Simulation summary

According to PBEsol, fluorite-type PtAl2 in Fm-3m has a N(E) within ~0.2 eV of EF of 0.390 states/eV per atom and a mean magnitude of the group velocity on the Fermi surface of 9.971 10⁵ m/s.

According to mBJ, CdMg2O3 in R3 (remark: doubtful) has a hole effective mass (harmonic mean over directions) of 1.496 m_e.

At the PBE level, an Ir atom occupying an Os lattice site (Ir(Os)) in OsAgS3 in R3c (1 out of 6) shows a ΔE_sub of -0.41 eV.

According to r2SCAN, the (10-10) surface of L11 NiCu in R-3m (5.7 Å film) has a N(E) within ~0.2 eV of EF of 0.816 states/eV per atom, a spin polarisation of the electronic states near the Fermi level of -62.44 % and a largest local spin magnetic moment μ_spin of 0.749 μB.

At the MACE-MPA-0 (machine-learned potential) level, rhombohedral LaGaO3 shows a volume of 12.1 Å³/atom. In experiments on it, the volume is 11.91 Å³/atom (diffraction).

At the PBE level, O3-NaCoO2 in R-3m shows a calculated largest gap near EF of 0.983 eV and a calculated HOMO-LUMO gap of 0.983 eV.

According to LDA, a neutral Ge-on-Si antisite defect (Ge(Si)) in Ge6Si in C2/m (calculated in a cell of 56 atoms) has a calculated HOMO-LUMO gap of 0.000 eV.

At the PBE level, Y2NiPtSb2 in P-4m2 shows a Hill-averaged shear modulus GH of 50.50 GPa, a VRH Young's modulus of 128.4 GPa, a ΔH_mix relative to YNiSb (F-43m) and YPtSb (F-43m) of 11.58 meV/atom, a Poisson's ratio (Voigt–Reuss–Hill average) of 0.272, a longitudinal acoustic velocity (polycrystalline average) of 4.441 km s⁻¹ and a polycrystalline transverse sound velocity of 2.487 km s⁻¹.